Computed values

| crystal | space group | system | observed | functional | remark | result |
|---|---|---|---|---|---|---|
| TeSe3O8 | Ama2 | -1% uniaxial strain along [010] | - | PET-OMat-S+D3(BJ) (machine-learned potential) | - | volume 15.2 Å³/atom |
| La2CoNiO6 | R-3 | - | - | DFT (PBEsol) | - | density of states within about 0.4 eV of the Fermi level 0.539 states/eV per atom; spin polarisation near the Fermi level -43.85 %; largest spin moment on one atom 0.923 μB |
| tetragonal PtNi2Al3 | No. 123 | - | - | BEEF-vdW | - | lowest optical phonon at the zone centre (negative if imaginary) 89.01 cm⁻¹ |
| orthorhombic TaTiN2 | No. 31 | - | - | DFT (r2SCAN) | - | volume 12.6 Å³/atom |
| hexagonal BN | No. 187 | under 4.5 GPa | - | HSE06+BSE | doubtful: the result may have an error that comes from the set-up or the analysis | energy of the lowest bright exciton 5.201 eV |
| HfZr2 | P-62m | - | - | hybrid DFT (HSE06) | - | density of states within about 0.2 eV of the Fermi level 0.580 states/eV per atom |
| CdScAsSe | R3m | - | - | DFT (r2SCAN) | - | mean electronic relative permittivity 7.099; long-wavelength refractive index (mean over directions) 2.664; birefringence (extraordinary less ordinary index) 0.131 |
| tetragonal CdCu2Zn4 | No. 139 | - | - | PET-OMAD-S (machine-learned potential) | - | elastic constant C44 12.21 GPa; Poisson's ratio (Hill average) 0.396; longitudinal speed of sound in a polycrystal 3.912 km/s; transverse speed of sound in a polycrystal 1.625 km/s; elastic Debye temperature 225.7 K |
| rhombohedral ordered AlAs0.5Sb0.5 | No. 166 | - | - | DFT (PBEsol) | - | lattice constant a 3.778 Å; lattice constant c 19.95 Å; density 5.065 g/cm³; mean distance to the nearest neighbour 2.685 Å |
| orthorhombic V5Ge | No. 65 | - | - | PET-OMat-S (machine-learned potential) | - | lowest optical phonon at the zone centre (negative if imaginary) 124.2 cm⁻¹ |
| monoclinic Y6C2NO3 | No. 12 | - | - | r2SCAN-L | - | volume 14.8 Å³/atom |
| rhombohedral perovskite LaAlO3 | - | -1.6% uniaxial deformation along [0001] | unstrained LaAlO3 (R-3c): volume 10.85 Å³/atom (diffraction) | DFT (PBEsol) | - | volume 10.7 Å³/atom |
| tetragonal ordered K0.5Na1.5S | No. 115 | - | - | hybrid DFT (HSE06) | - | mean electron mass 0.32 m_e |
| orthorhombic Lu2HfIr3Co3In3 | No. 44 | - | - | hybrid DFT (HSE06) | not the ground state | computed band gap 0.00 eV |
| trigonal Cu2InSb2 | No. 164 | - | - | DFT (PBEsol) | - | elastic constant C33 101.1 GPa; elastic constant C44 38.96 GPa; Drude plasma energy (mean over directions) 6.211 eV; Drude plasma energy (in the basal plane) 6.564 eV; Drude plasma energy (along c) 5.435 eV; resistivity times mean free path, ρλ (mean over directions) 12.93 10⁻¹⁶ Ω m² |
| rhombohedral ZnMn3Te4 | No. 160 | - | - | DFT (r2SCAN) | not the ground state | energy of formation -0.56 eV/atom |
| orthorhombic PdSi2 | No. 58 | - | - | MACE-MPA-0 (machine-learned potential) | - | energy of formation -0.24 eV/atom |
| trigonal Cd2MnCl6 | No. 162 | - | - | DSH | - | net moment 0.56 μB/atom |
| rhombohedral Al4NP2As | No. 160 | using the Ga4NP2As cell parameters | - | mBJ | - | computed band gap 0.54 eV |
| hexagonal KBeP | No. 187 | - | - | hybrid DFT (HSE06) | - | lowest optical phonon at the zone centre (negative if imaginary) 128.0 cm⁻¹ |
| cubic BeAlB | No. 216 | - | - | r2SCAN+SOC | - | energy of formation -0.09 eV/atom |
| tetragonal CoNi2 | No. 139 | - | - | EAM (force field) | - | bulk modulus 139 GPa |
| zincblende CdSe | No. 216 | under biaxial strain of +2.4% in the (110) plane | unstrained CdSe (P63mc): volume 28.05 Å³/atom (diffraction) | PET-OMAD-S (machine-learned potential) | - | volume 28.8 Å³/atom |
| tetragonal LaTaNbIr2 | No. 119 | - | - | M11-L | - | computed band gap 0.00 eV |